Computed values

Formula  Space group  System  experimental value  Theory  Result
aluminum gallium phosphide (Al₃GaP₄)  P-43m  -  -  PBE  Voigt-Reuss-Hill Poisson ratio ν_VRH 0.253; hardness (Vickers, empirical estimate) 7.253 GPa; polycrystalline longitudinal sound velocity 7.293 km/s; transverse sound velocity vt of the polycrystalline aggregate 4.194 km/s; elastic-constant Debye temperature TD 503.7 K
cubic barium zirconium oxide  Pm-3m  -  Poisson's ratio = 0.237 (polycrystal, 96% dense, 298 K), Debye temperature = 544 K (from elastic constants, ultrasonic pulse echo)  PBE  Voigt-Reuss-Hill Poisson ratio ν_VRH 0.238; polycrystalline longitudinal sound velocity 6.773 km/s; transverse sound velocity vt of the polycrystalline aggregate 3.971 km/s; elastic-constant Debye temperature TD 527.5 K
half-Heusler titanium nickel stannide  F-43m  -  Poisson's ratio = 0.271 (half-Heusler, polycrystal, RUS), Debye temperature = 417 K (calorimetric, low-temperature specific heat)  PBE  Voigt-Reuss-Hill Poisson ratio ν_VRH 0.269; polycrystalline longitudinal sound velocity 5.506 km/s; transverse sound velocity vt of the polycrystalline aggregate 3.094 km/s; elastic-constant Debye temperature TD 394.4 K
rock-salt InN  Fm-3m  on the lattice of ScN  unstrained InN (wurtzite, P63mc): Debye temperature = 660 K (calorimetric, calorimetry)  LDA  Voigt-Reuss-Hill Poisson ratio ν_VRH 0.299; polycrystalline longitudinal sound velocity 7.484 km/s; transverse sound velocity vt of the polycrystalline aggregate 4.007 km/s; elastic-constant Debye temperature TD 601.4 K